DFT results

Compound & Space group & Case & measured & Functional & Remark & Result \\
\hline
nickel (Ni) & Fm$\bar{3}$m, no. 225 & - & ordered moment 0.6 μB (for Ni, reduced to saturation at 0 K) & PBEsol & - & N(E) within ~0.2 eV of E$_{F}$ 1.627 states/eV per atom; average electron speed at the Fermi level 2.935 10⁵ m/s; spin polarization P close to the Fermi level -79.38 %; max. atomic spin moment m$_{s}$ 0.679 μ_B \\
cubic perovskite strontium zirconate & - & ε$_{biax}$ = +3% in the (111) plane, all other strains zero & - & WC & - & reciprocal of the direction-averaged inverse hole effective mass 1.299 mₑ; strain energy 28.13 meV per atom; direction-averaged in-plane stress σ$_{ip}$ (positive for tension) 9.884 GPa \\
B11 ZrAg & P4/nmm, no. 129 & biaxially strained by -0.5% in the (100) plane & - & r²SCAN & - & N(E) within ~0.2 eV of E$_{F}$ 0.540 states/eV per atom; average electron speed at the Fermi level 5.020 10⁵ m/s; strain energy 0.457 meV per atom; direction-averaged in-plane stress σ$_{ip}$ (positive for tension) -0.730 GPa \\
Re2 Si1 & P6$_{3}$/mmc, no. 194 & - & - & PBEsol & - & cell volume per atom 14 Å3/atom \\
Mg1 O4 Zn3 & Cm, no. 8 & biaxially strained by +1.5% in the (001) plane & - & PBEsol & - & CBM effective mass 0.19 mₑ \\
S2 Se1 Sn3 & Immm, no. 71 & biaxially strained by -3% in the (100) plane & - & PET-OMAD-S (machine-learned potential) & - & cell volume per atom 24 Å3/atom \\
Ge2 Pt3 Si1 Ta3 & P$\bar{6}$, no. 174 & - & - & PBE & - & cell volume per atom 16 Å3/atom \\
Cu1 O4 Zn3 & Cm, no. 8 & - & - & MACE-MPA-0 (machine-learned potential) & - & min. optical phonon freq. at Γ (imag. as negative) 75.42 1/cm \\
calcium digermanide (CaGe$_{2}$) & R$\bar{3}$m, no. 166 & lattice parameters set to CaSi$_{2}$ values & - & PBEsol & - & DOS(E$_{F}$) 0.160 states/eV per atom \\
TiO2 & P42/nmc & on the lattice of HfO2 & unstrained TiO2 (phase not stated): band gap 3.2 eV (bulk) & HSE06 & - & calculated VBM–CBM gap 3.3 eV \\
Li6CdCl8 & Fm-3m & - & - & HSEsol & - & calculated smallest valence-to-conduction band gap at the same k-point 5.517 eV \\
Cd4 Mg1 Se5 & I$\bar{4}$m2, no. 119 & - & - & PET-OMat-S (machine-learned potential) & - & ΔE$_{f}$ -0.7 eV per atom \\
Co4 Nb1 Ti1 & F$\bar{4}$3m, no. 216 & - & - & LDA & - & cell volume per atom 12 Å3/atom \\
Al1 Ga1 Ti2 & P4/mmm, no. 123 & +4.5% axial strain in the [110] direction & - & rVV10 & - & N(E) within ~0.2 eV of E$_{F}$ 0.867 states/eV per atom; average electron speed at the Fermi level 3.376 10⁵ m/s \\
SiS2-type beryllium chloride & - & +4.5% axial strain in the [001] direction & - & r2SCAN+D3(BJ) & - & reciprocal of the direction-averaged inverse hole effective mass 2.555 mₑ; strain energy 9.506 meV per atom; σ$_{uniaxial}$ (tensile > 0) 3.361 GPa \\
Mn1 Ni1 & P4/mmm, no. 123 & - & - & LDA & - & net magnetization 0.0 μB per atom \\
Hf1 S6 Sn2 & C2/m, no. 12 & pressure: 3 GPa & - & HSE06@PBE & - & calculated smallest valence-to-conduction band gap at the same k-point 1.540 eV \\
Mo8CoSi2Sb4 & I-42m & - & - & PBE & - & ΔE$_{f}$ 0.0 eV per atom \\
Cd5 Se4 Te1 & I$\bar{4}$m2, no. 119 & - & - & r²SCAN & - & ΔE$_{f}$ -0.7 eV per atom \\
BiSbSTe2 & R3m & - & - & PET-MAD-S 1.6+D3(BJ) (machine-learned potential) & - & ΔE$_{f}$ -0.2 eV per atom \\
Al1 Ga1 In1 P3 & Imm2, no. 44 & biaxially strained by +2% in the (001) plane & - & PBE & - & cell volume per atom 23 Å3/atom \\
Ba3Zr2S7 & I4/mmm & -1.6% biaxial strain in the (001) plane & unstrained Ba3Zr2S7 (I4/mmm): volume 26.55 Å³/atom (295 K, diffraction) & PBE & - & cell volume per atom 26 Å3/atom \\
Al2 As3 B4 N3 & P3m1, no. 156 & - & - & r²SCAN & - & N(E) within ~0.4 eV of E$_{F}$ 0.273 states/eV per atom \\
Mo1 Ti1 & Pm$\bar{3}$m, no. 221 & - & - & rSCAN & - & calculated VBM–CBM gap 0.0 eV \\
Bi1 Mg2 Sb1 Yb1 & P3m1, no. 156 & -2.25% axial strain in the [0001] direction & - & PBE & without LO-TO splitting & ω$_{max}$(Γ) 229 1/cm \\
Co2 Mo1 Rh1 & P3m1, no. 156 & - & - & MS2 & - & net magnetization 0.8 μB per atom \\
w-aluminum nitride & - & biaxially strained by -0.75% in the (0001) plane & - & MEAM (force field) & - & strain energy 1.339 meV per atom; direction-averaged in-plane stress σ$_{ip}$ (positive for tension) -2.776 GPa \\
2H-tin disulfide & - & -1.2% axial strain in the [1$\bar{1}$00] direction & - & PBE+D3(BJ) & - & ⟨ε$_{⊥}$⟩ 0.344 % \\
Al1 Bi1 O2 Te1 & I4mm, no. 107 & - & - & MACE-MPA-0 (machine-learned potential) & - & min. optical phonon freq. at Γ (imag. as negative) 72.64 1/cm \\
Bi1 K1 O6 Ti2 & Pmm2, no. 25 & - & - & PBE & doubtful & CBM effective mass 1.79 mₑ \\
zinc-blende SiGe & - & - & - & PW91 & - & relative energy vs. the Cm polymorph -9.04 meV per atom \\
PtCoSi & P3m1 & - & - & MACE-MPA-0 (machine-learned potential) & - & elastic stiffness coefficient c$_{44}$ 75.83 GPa \\